* ZrGa2Ge (I-4m2): r2SCAN meta-GGA E_f -0.43 eV per atom
* brannerite-type V2MgO6 (001) surface: r2SCAN+rVV10 surface formation energy 0.76 J m-2
* SnNa2S3 (C2/m): r2SCAN+rVV10 calculated energy gap 2.11 eV
* Nb4ThBaSi4C2 (P4/mmm): r2SCAN meta-GGA bulk modulus B0 137 GPa
* SnK2Te5 (I4/mcm): r2SCAN+rVV10 E_f -0.65 eV per atom
* BiKS2 (C2/c): DFT (PBEsol) V/N 28.7 Å3/atom [expt.: BiKS2 (R-3m): volume 27.18 Å³/atom (293 K, diffraction)]
* NiSmAsO (P4/nmm): r2SCAN meta-GGA (remark: 4f moments left out) net spin moment 0.00 Bohr magnetons per atom
* TaZn2Cu3O6 (C2/m): r2SCAN meta-GGA V/N 11.9 Å3/atom